compound	symmetry	system	method	remark	result	lab value
FPTa	Cmmm	-	DFT (r2SCAN)	-	near-Fermi-level density of states (DOS, window half-width ≈ 0.2 eV) 0.373 states/eV per atom	-
CuAlS2 (copper aluminium disulphide)	Amm2	-	DFT (LDA)	-	near-Fermi-level density of states (DOS, window half-width ≈ 0.2 eV) 0.153 states/eV per atom; average electron speed at the Fermi level 9.224 10⁵ m/s	-
Cu7In3	C2	+2% uniaxial strain along [010]	PW91+SOC	-	near-Fermi-level density of states (DOS, window half-width ≈ 0.2 eV) 0.273 states/eV per atom	-
BaS3Ta	P6_3/mmc	lattice parameters set to BaTiS3 values	DFT (LDA)	-	near-Fermi-level density of states (DOS, window half-width ≈ 0.2 eV) 0.291 states/eV per atom	-
AlBTi3	Pm-3m	uniaxial [110] strain of -3.6%, laterally clamped	WC	-	near-Fermi-level density of states (DOS, window half-width ≈ 0.2 eV) 0.596 states/eV per atom	-
ordered CoSi0.5Ge0.5	Pmc2_1	-	DFT (PBEsol)	-	near-Fermi-level density of states (DOS, window half-width ≈ 0.2 eV) 0.691 states/eV per atom	-
orthorhombic NiGe	Pnma	-	DFT (r2SCAN)	-	near-Fermi-level density of states (DOS, window half-width ≈ 0.2 eV) 0.277 states/eV per atom	-
rhombohedral elemental antimony	R-3m	under 4.5 GPa	DFT (PBEsol)	doubtful	near-Fermi-level density of states (DOS, window half-width ≈ 0.2 eV) 0.176 states/eV per atom	-
MnOsSn	P6_3/mmc	-	DFT (r2SCAN)	-	near-Fermi-level density of states (DOS, window half-width ≈ 0.2 eV) 0.533 states/eV per atom; spin polarisation near the Fermi level 33.47 %; largest local magnetic moment (spin contribution) 3.743 μ_B	-
ordered Ga2S1.5Te1.5	Immm	under 2 GPa	PBE+D3(BJ)	-	near-Fermi-level density of states (DOS, window half-width ≈ 0.2 eV) 0.368 states/eV per atom	-
Al2CoRu	Fm-3m	under uniaxial strain of -1.6% in the [111] direction	DFT (PBEsol)	-	near-Fermi-level density of states (DOS, window half-width ≈ 0.2 eV) 0.512 states/eV per atom; average electron speed at the Fermi level 4.666 10⁵ m/s; E(ε) − E(0) 3.420 meV/atom; uniaxial stress σ (positive in tension) -5.638 GPa	-
ILa2Ni2	P-6m2	-	LAK	-	near-Fermi-level density of states (DOS, window half-width ≈ 0.2 eV) 0.895 states/eV per atom	-
ordered W0.5Mo0.5	Cmmm	-	DFT (LDA)	-	near-Fermi-level density of states (DOS, window half-width ≈ 0.2 eV) 0.546 states/eV per atom; average electron speed at the Fermi level 7.947 10⁵ m/s; relative energy E_rel (reference: P21/m structure) -0.39 meV/atom	-
half-Heusler CoNbSb	-	ε_biax = +0.8% in the (001) plane	DFT (r2SCAN)	doubtful: the average over energy may be far from the value at the Fermi level itself, and can even change the other way	near-Fermi-level density of states (DOS, window half-width ≈ 0.2 eV) 1.450 states/eV per atom	-
C2Co6PtRu	P4/mmm	-	DFT (PBEsol)	-	near-Fermi-level density of states (DOS, window half-width ≈ 0.2 eV) 1.357 states/eV per atom; spin polarisation near the Fermi level -18.64 %	-
D022 titanium trialuminide	-	-	DFT (PBE)	-	near-Fermi-level density of states (DOS, window half-width ≈ 0.2 eV) 0.448 states/eV per atom; average electron speed at the Fermi level 4.534 10⁵ m/s	-
Hg2Th	P6_3/mmc	(10-10)-plane biaxial strain: -3.6%, cell clamped out of plane	DFT (PBEsol)	-	near-Fermi-level density of states (DOS, window half-width ≈ 0.2 eV) 0.648 states/eV per atom; E(ε) − E(0) 43.27 meV/atom; mean in-plane stress σ_∥ (positive = tensile) -8.260 GPa	-
Ni2Si4TiW	P2/m	under 4 GPa	DFT (PBE)	-	near-Fermi-level density of states (DOS, window half-width ≈ 0.2 eV) 0.462 states/eV per atom	-
Co2GePd2Si	P3m1	uniaxial [0001] strain of -2.25%, laterally clamped	DFT (PBEsol)	-	near-Fermi-level density of states (DOS, window half-width ≈ 0.2 eV) 0.658 states/eV per atom; E(ε) − E(0) 4.005 meV/atom; uniaxial stress σ (positive in tension) -4.446 GPa	-
ordered NiGe0.25Si0.75	R3	ε_biax = -1% in the (0001) plane	DFT (PBE)	-	near-Fermi-level density of states (DOS, window half-width ≈ 0.2 eV) 0.378 states/eV per atom; E(ε) − E(0) 1.919 meV/atom; mean in-plane stress σ_∥ (positive = tensile) -2.537 GPa	-
cubic BaBiO3	Fm-3m	-	DFT (PBEsol)	-	near-Fermi-level density of states (DOS, window half-width ≈ 0.2 eV) 0.102 states/eV per atom	-
FeP	F-43m	-	DFT (PBE)	-	near-Fermi-level density of states (DOS, window half-width ≈ 0.2 eV) 0.725 states/eV per atom; average electron speed at the Fermi level 3.692 10⁵ m/s	-
NiSi6Ti2	Immm	-	DFT (PBEsol)	-	near-Fermi-level density of states (DOS, window half-width ≈ 0.2 eV) 0.572 states/eV per atom	-
ordered Ta0.25Nb0.75N	C2/m	under 2.5 GPa	DFT (PBEsol)	-	near-Fermi-level density of states (DOS, window half-width ≈ 0.2 eV) 0.423 states/eV per atom	-
InSc2	P6_3/mmc	lattice parameters set to Y2In values	DFT (PBE)	-	near-Fermi-level density of states (DOS, window half-width ≈ 0.2 eV) 1.476 states/eV per atom	-
Co2LiSn	Fm-3m	lattice parameters set to LiPd2Sn values	DFT (PBEsol)	doubtful: the average over energy may be far from the value at the Fermi level itself, and can even change the other way	near-Fermi-level density of states (DOS, window half-width ≈ 0.2 eV) 1.209 states/eV per atom	-
AuCuSn8	C222	under uniaxial strain of +2% in the [100] direction	DFT (PBEsol)	doubtful	near-Fermi-level density of states (DOS, window half-width ≈ 0.2 eV) 0.470 states/eV per atom	-
NiSi2 (nickel disilicide)	Fm-3m	under 12 GPa	DFT (PBEsol)	-	near-Fermi-level density of states (DOS, window half-width ≈ 0.2 eV) 0.289 states/eV per atom; average electron speed at the Fermi level 6.154 10⁵ m/s	-
GaInLiPt	F-43m	lattice parameters set to LiPtAgGa values	DFT (LDA)	-	near-Fermi-level density of states (DOS, window half-width ≈ 0.2 eV) 0.239 states/eV per atom; average electron speed at the Fermi level 10.49 10⁵ m/s	-
Co2La2O3Se2	I4/mmm	magnetic ordering: ferromagnetic	DFT (r2SCAN)	-	near-Fermi-level density of states (DOS, window half-width ≈ 0.2 eV) 0.222 states/eV per atom; spin polarisation near the Fermi level -94.90 %; largest local magnetic moment (spin contribution) 2.508 μ_B	Co2La2O3Se2 (I4/mmm): ordered moment 3.53 μB (for Co, neutron powder diffraction)
Co3Cu2	P3m1	ε_biax = -2% in the (0001) plane	DFT (PBE)	-	near-Fermi-level density of states (DOS, window half-width ≈ 0.2 eV) 0.805 states/eV per atom; spin polarisation near the Fermi level -59.16 %; largest local magnetic moment (spin contribution) 1.614 μ_B; mean in-plane stress σ_∥ (positive = tensile) -8.905 GPa	-
AgCu2Au	P3m1	-	DFT (LDA)	-	near-Fermi-level density of states (DOS, window half-width ≈ 0.2 eV) 0.279 states/eV per atom; average electron speed at the Fermi level 11.71 10⁵ m/s	-